Computed values

Within r²SCAN+rVV10, CaPd2I6 in #12 is found to have a static εr of 9.3.
Within DFT-HSE06, cubic Hf3N4 in I-43d is found to have a calculated minimum direct energy gap of 1.95 eV, a density of 13.09 g/cm^3 and an E_hull (compound itself excluded from the hull) of 84 meV atom⁻¹. Experimentally, Hf3N4 (I-43d) has a band gap of 2.05 eV (soft X-ray absorption and emission spectroscopy) and a density of 13.06 g/cm³ (cubic (c-Hf3N4)).
Bi2Sb in #164 was studied in PBEsol, harmonic, where its lowest Γ-point optical phonon frequency (PBEsol, negative if imaginary) equals 86 cm^-1, its GGA-PBEsol frequency of the top Gamma-point phonon excluding the LO shift equals 123 cm^-1, its PBEsol-calculated frequency of the lowest-lying cell-doubling phonon (negative for an unstable mode) equals -90 cm^-1, its GGA-PBEsol frequency of the leading phonon instability (negative, 0 if absent) equals -90 cm^-1 and its upper edge of the PBEsol phonon spectrum equals 124 cm^-1.
Within DFT-r2SCAN, Hf2Ni in #140 is found to have a net transport spin polarization along the majority-spin direction of 0.0 %.
Within DFT-r2SCAN, LiPdIn2 in #225 is found to have a formation enthalpy of -0.52 eV atom⁻¹.
LiTlS2 in #140 was studied in DFT-r2SCAN, where its atomic volume equals 21.8 Å³/atom.
Within DFT-r2SCAN, KBaTa2O6 in #225 is found to have a density of 7.97 g/cm^3, an E_hull (compound itself excluded from the hull) of 1 meV atom⁻¹, an E_coh of 6.65 eV atom⁻¹ and a N(EF) of 0.18 per eV per atom.
orthorhombic Ca2Si was studied in DFT-HSE06, where its calculated minimum direct energy gap equals 0.72 eV, its density equals 2.16 g/cm^3 and its E_hull (compound itself excluded from the hull) equals -37 meV atom⁻¹. When Ca2Si (Pnma) is measured, the band gap is 0.9 eV (298 K) and the density is 2.12 g/cm³ (X-ray density).